1. orthorhombic Sr3Au2Zn3(010) surface (Cmcm): r2SCAN meta-GGA surface energy 0.6 J/m²
2. monoclinic Y2NiGa (P2_1/m), compare: elements: DFT-LDA volume in LDA 20.29 Å³ per atom, formation energy in LDA -0.542 eV per atom
3. cubic Zr3BiN (Pm-3m): r2SCAN meta-GGA density 8.75 g/cm³, energy above competing phases 263 meV/atom, cohesive energy 5.60 eV/atom, states at Fermi level 0.69 per eV per atom
4. orthorhombic Ba4Nb14O23(010) surface (Cmmm): r2SCAN meta-GGA surface energy 1.2 J/m²
5. tetragonal Sc3MgIn(103) surface (I4mm): r2SCAN+rVV10 surface energy 1.4 J/m²
6. monoclinic Cu6Zn3Al (P2_1/m): r2SCAN meta-GGA formation energy -0.1 eV per atom
7. cassiterite (tin dioxide): the study of doping limits (r2SCAN, against HSE06's band edges) n-type doping limit below the conduction-band bottom -2.518 eV, p-type doping limit above the valence-band top 0.58 eV
8. monoclinic Tl2ThTe3 (C2/m): r2SCAN+rVV10 volume 37 Å³ per atom
9. monoclinic YHf5N6(10-1) surface (C2/m): the study of adsorption in HSE06+D4 (starting from r2SCAN's structures) adsorption energy of CO by HSE06+D4 -1.47 eV
10. orthorhombic Y3InTe2 (Immm): r2SCAN+rVV10 density 6.02 g/cm³, energy above competing phases 17 meV/atom, cohesive energy 4.72 eV/atom, states at Fermi level 0.22 per eV per atom
11. orthorhombic GaOF (Pnma): r2SCAN meta-GGA shear modulus 39 GPa, Young's modulus 106 GPa
12. monoclinic Ag2In2TeSe3 (C2), neutral V_In center: r2SCAN meta-GGA change of the net moment by a vacancy 0.00 μB
13. rhombohedral BeHf6N4 (R-3m): r2SCAN meta-GGA volume 14 Å³ per atom
14. orthorhombic cadmium hydroxyfluoride(010) surface (Pmn2_1): DD-RSH-CAM, as a correction to r2SCAN+rVV10 ionisation energy by DD-RSH-CAM 9.59 eV, electron affinity by DD-RSH-CAM 3.39 eV
15. trigonal CoGa2Se4 (P-3m1): r2SCAN+rVV10 volume 22 Å³ per atom
16. BaMn3O6 (C2/m): r2SCAN meta-GGA bulk modulus 80 GPa
17. cubic La3ScO6 (Ia-3): r2SCAN meta-GGA shear modulus 46 GPa, Young's modulus 124 GPa
18. tetragonal Sc4As2O(103) surface (I4/mmm): r2SCAN+rVV10 work function 2.9 eV
19. HfSiO4 (I41/amd): r2SCAN, at 300 K with vibrations volume at 300 K with vibrations by r2SCAN 10.85 Å³ per atom; vs expt.: volume 10.73 Å³/atom (diffraction)
20. monoclinic Na4HgSe3(310) surface (Cc): r2SCAN+rVV10 surface energy 0.3 J/m²
21. orthorhombic TiTaSi(011) surface (Fddd): r2SCAN meta-GGA work function 3.7 eV
22. rhombohedral Ra4SrHf5O15(11-20) surface (R-3m): r2SCAN meta-GGA surface energy 1.5 J/m²
23. rhombohedral Y4N3S (R-3m): r2SCAN meta-GGA formation energy -2.0 eV per atom
24. monoclinic LiGaI3 (P2_1/m): r2SCAN+rVV10 bulk modulus 15 GPa